According to HSE03, Pb4S3Se (R-3m) has a calculated Eg^dir of 0.604 eV.
In the lab, bulk PbCl2 (orthorhombic, Pnma) shows a band gap of 4.86 eV (5 K, from n=1 and n=2 excitons, assumed hydrogenic, exciton series). According to HSE06, the (110) surface of PbCl2 (Fm-3m) (7.3 Å film) has a calculated Eg^dir of 4.237 eV.
At the HSE06 level, ScAlO3 (scandium orthoaluminate) (C2/m) shows a calculated Eg^dir of 6.322 eV.
According to PBE, the (11-20) surface of Mg3SSeTe (P3m1) (10.6 Å film) has a calculated Eg^dir of 2.210 eV.
According to r2SCAN+rVV10, a (11-20)-oriented slab of GeTe (germanium(II) telluride) (about 8 Å thick) has a calculated Eg^dir of 0.919 eV.
At the HSEsol level, the Na2Ag3Cl5 (010) surface (C2/m) (3.9 Å film) shows a calculated Eg^dir of 4.146 eV.
Measurements on bulk KCl (rock-salt, Fm-3m) find a band gap of 8.5 eV (approximate). At the r2SCAN level, the (001) facet of sylvite (muriate of potash) (12.5 Å film) shows a calculated Eg^dir of 5.819 eV.
Measurements on AlN (F-43m) find a smallest direct gap of 5.93 eV (film, spectroscopic ellipsometry). At the MS2 level, the layered hexagonal aluminium nitride (10-10) surface (8.6 Å film) shows a calculated Eg^dir of 2.162 eV.
At the PBEsol level, a (11-20)-oriented slab of CsKBr2 (about 7 Å thick, with Na for the outermost Cs) shows a calculated Eg^dir of 3.837 eV.
At the HSE06 level, the (010) surface of YSc2N3 (Immm) (9.4 Å film) shows a calculated Eg^dir of 1.183 eV.
At the PBE level, the SnSi2CGe2 (010) surface (Cm) (7.4 Å film) shows a calculated Eg^dir of 0.400 eV.
According to r2SCAN+rVV10, the InGaAlAs3 (11-20) surface (P3m1) (4.1 Å film) has a calculated Eg^dir of 2.142 eV.
Measurements on MgO (Fm-3m) find a band gap of 7.8 eV (direct). According to RPBE+D3, rock-salt magnesium monoxide has a calculated Eg^dir of 4.784 eV.
According to PBEsol+D3, a 2D slab of Al2SeS (R3m) (2 layers) has a calculated Eg^dir of 2.456 eV.
As measured, InSe (R3m) has a smallest direct gap of 1.35 eV (rhombohedral). At the revPBE+D3(BJ) level, InSe (indium(II) selenide) (R3m) shows a calculated Eg^dir of 0.386 eV.
At the HSE06@PBE level, Al5P4As (Imm2) shows a calculated Eg^dir of 2.134 eV.